compound & space group & system & lab value & functional & result \\
\hline
Ba4N2HI & R-3m & +2.25% uniaxial strain along [0001], other dimensions held & - & r²SCAN+rVV10 & calculated smallest direct gap 1.476 eV \\
CF$_{2}$In$_{2}$ & P$\bar{3}$m1 & - & - & DFT-HSE06 & calculated smallest direct gap 0.411 eV \\
CsKO & P4/nmm & - & - & DFT-HSE06 & calculated smallest direct gap 2.349 eV \\
LiAg4F5 & I4/m & - & - & MS-B86bl & calculated smallest direct gap 0.447 eV \\
Si$_{2}$Sn & P3m1 & +3.6% (0001) biaxial strain & - & DFT-HSE06 & calculated smallest direct gap 0.368 eV \\
CdMgO$_{3}$Zn & P$\bar{3}$m1 & - & - & DFT-HSE06 & calculated smallest direct gap 2.725 eV \\
AlO$_{6}$Sr$_{2}$V & Fm$\bar{3}$m & with the lattice vectors of Sr$_{2}$AlTaO$_{6}$ & - & OFR2 & calculated smallest direct gap 1.304 eV \\
BiF$_{8}$Na$_{5}$ & C2/m & with the lattice vectors of Ag$_{5}$BiF$_{8}$ & - & DFT-PBEsol & calculated smallest direct gap 4.681 eV \\
Be$_{2}$F$_{3}$I & Cm & - & - & CAM-B3LYP & calculated smallest direct gap 8.822 eV \\
rubidium iodate & R3m & - & band gap = 4.0 eV (powder) & DFT-HSE06 & calculated smallest direct gap 4.232 eV \\
barium aluminum niobate & Fm$\bar{3}$m & +3% strain applied along the [111] axis & - & M06-SX & calculated smallest direct gap 4.929 eV \\
Ag$_{2}$BaSb$_{2}$Sr & P$\bar{4}$m2 & with the lattice vectors of Na$_{2}$BaSrSb$_{2}$ & - & DFT (LDA) & calculated smallest direct gap 0.162 eV \\
AgCu$_{2}$PS$_{4}$ & Pmn2$_{1}$ & -0.8% (001) biaxial strain & - & DFT-PBEsol & calculated smallest direct gap 1.282 eV \\
yttrium orthoscandate & P2$_{1}$/m & - & - & TASK & calculated smallest direct gap 5.818 eV \\
Si7C & I-42m & at 2.5 GPa & - & sX-LDA & calculated smallest direct gap 0.619 eV \\
F$_{6}$SnSr & R$\bar{3}$m & - & - & DFT (LDA) & calculated smallest direct gap 4.894 eV \\
lithium indate & P3m1 & with the lattice vectors of LiTlO$_{2}$ & - & DFT-HSE06 & calculated smallest direct gap 3.582 eV \\
MgHg3S2Se2 & Fmm2 & - & - & DFT-HSE06 & calculated smallest direct gap 1.001 eV \\
Al$_{2}$GaN$_{3}$ & Imm2 & under an applied pressure of 9 GPa & Al2GaN3 (alloy, P63mc): band gap = 4.87 eV (film, optical transmittance and reflectance) & DFT-HSE06 & calculated smallest direct gap 4.673 eV \\
ordered In$_{0.75}$Al$_{0.25}$As & P3m1 & +1.5% (0001) biaxial strain & - & DFT-r2SCAN & calculated smallest direct gap 0.493 eV \\
silver aluminum diselenide & P$\bar{4}$m2 & - & AgAlSe2 (I-42d): band gap = 2.7 eV (powder, diffuse reflectance) & DFT-PBEsol & calculated smallest direct gap 0.664 eV \\
AsH$_{2}$Rb & Imm2 & - & - & PBE0 & calculated smallest direct gap 3.064 eV \\
As$_{2}$BeMgP$_{2}$Sn$_{2}$ & P1 & +2% (001) biaxial strain & - & DFT-HSE06 & calculated smallest direct gap 1.432 eV; energy relative to the unstrained cell 5.608 meV/atom; mean in-plane stress, positive in tension 1.874 GPa \\
B$_{2}$GaInN$_{4}$ & I$\bar{4}$2m & - & - & DD-RSH-CAM & calculated smallest direct gap 3.705 eV \\